First-principles data

[r2SCAN meta-GGA] FeCrN2 [I-42d]: site magnetic moment (max.) = 3.26 μ_B, magnetization = 0.54 T, spin polarization ratio at the Fermi energy (absolute value) = 100 %, ferromagnetic stabilization energy relative to the lowest competing magnetic order = -267 meV per magnetic atom
[PBEsol+DMFT at 600 K with a fixed double counting, paramagnetic] LiVCoGe [F-43m, #216], double counting: fixed, bands: pbesol, kelvin: 600: band gap of the paramagnetic state from DMFT = 0.0 eV, DMFT mass renormalization = 1.88, DMFT electronic specific heat coefficient per formula unit = 40.4 mJ/(mol K²), largest persistent on-site moment along one axis in the paramagnetic DMFT solution = 1.16 μ_B, max. local √⟨m_z²⟩ (DMFT) = 2.18 μ_B
[r2SCAN+rVV10] ordered In0.5Al0.5F2 [P4/mbm, #127]: cell volume per atom = 13.4 Å³ per atom
[an independent-particle absorption spectrum (r2SCAN, shifted to HSE06's gap)] Na8CeZr3O12 [C2, #5], gap: HSE06, wavelength: 589, thickness: 500: calculated absorption onset relative to the band gap = 0.33 eV, real refractive index (589 nm) = 1.83, birefringence at a wavelength of 589 nm = 0.090
[r2SCAN meta-GGA] larnite (dicalcium silicate): density = 3.33 g/cc, decomposition energy (negative if stable) = 14 meV atom⁻¹, cohesive energy of the solid = 6.20 eV per atom; vs expt.: density = 3.28 g/cm³ (β, 293 K)
[r2SCAN meta-GGA] Mn3PdSi [P212121, #19]: bulk elastic modulus = 117 GPa
[G0W0 with spin-orbit coupling] ilmenite TiSnO3: calculated bandgap = 2.84 eV; vs expt.: band gap = 1.82 eV (powder, diffuse reflectance)
[r2SCAN meta-GGA] MnFe5 [P63mc]: bulk elastic modulus = 88 GPa
[r2SCAN meta-GGA] γ-copper(I) bromide [F-43m, #216]: density = 5.28 g/cc, decomposition energy (negative if stable) = 48 meV atom⁻¹, cohesive energy of the solid = 2.94 eV per atom; vs expt.: density = 5.169 g/cm³ (zincblende, single crystal, 300 K, X-ray density), cohesive energy = 557 kJ/mol (heats of formation)
[r2SCAN meta-GGA] NbWCo2 [R3m, #160]: magnetic moment per atom = 0.03 Bohr magnetons per atom
[r2SCAN meta-GGA] Cu4MgRh3O8 [R-3m]: density = 6.44 g/cc, decomposition energy (negative if stable) = -1 meV atom⁻¹, cohesive energy of the solid = 4.59 eV per atom, density of states at the Fermi level = 0.35 per eV per atom
[r2SCAN meta-GGA] BaSn2 [P-3m1], (01-11) surface: specific surface energy = 0.48 J/m^2
[GLLB-SC] Bi2Mg10Te7 [Imm2, #44]: calculated Eg,dir − Eg (GLLB-SC) = 0.01 eV
[r2SCAN meta-GGA] SrZnGa2S5 [P212121, #19]: density = 3.71 g/cc, decomposition energy (negative if stable) = 102 meV atom⁻¹, cohesive energy of the solid = 3.82 eV per atom
[r2SCAN+rVV10] ZnBe2Te3 [Cc]: cell volume per atom = 24.1 Å³ per atom
[r2SCAN meta-GGA] Zr2(BO4)(PO4) [I-4, #82]: bulk elastic modulus = 256 GPa
[r2SCAN+rVV10] ZnSO3·5H2O [P1]: magnetic moment per atom = 0.00 Bohr magnetons per atom
[r2SCAN+rVV10] CrRuTe3 [Imm2, #44]: cell volume per atom = 23.0 Å³ per atom
[r2SCAN meta-GGA] Ca5Fe6O14 [Cmc21, #36], (001)-oriented surface (remark: may be polar): specific surface energy = 1.20 J/m^2
[r2SCAN meta-GGA] Zn3Fe2SiS8 [P-4, #81], (100)-oriented surface: valence band maximum below the vacuum level = 6.27 eV
[r2SCAN+rVV10] Sc2WTe5 [P-1]: calculated bandgap = 0.00 eV
[r2SCAN+U] La2Cu2O5 [P2/c, #13]: cell volume per atom = 13.2 Å³ per atom; vs expt.: La2Cu2O5 (Pbam): volume = 12.44 Å³/atom (10 K, diffraction)
[r2SCAN meta-GGA] rutile osmium dioxide: magnetic moment per atom = 0.00 Bohr magnetons per atom
[r2SCAN meta-GGA] PtGeO3 [Pm]: density = 10.05 g/cc, decomposition energy (negative if stable) = 63 meV atom⁻¹, cohesive energy of the solid = 4.85 eV per atom, density of states at the Fermi level = 0.12 per eV per atom